palladium diantimonide in Pnnm, -1.2% axial strain in the [010] direction
functional: DFT (PBEsol)
volume: 23.3 Å³ per atom
expt.: unstrained PdSb2 (Pa-3): volume = 22.51 Å³/atom (diffraction)

IrTaTi2 in P4_2/mmc
functional: r2SCAN+rVV10+SOC
volume: 15.9 Å³ per atom

CdCu2S2SiTe2 in C2, +2% axial strain in the [001] direction
functional: r2SCAN meta-GGA
volume: 23.3 Å³ per atom

CsKH2 in R3m
functional: optB88-vdW
volume: 26.8 Å³ per atom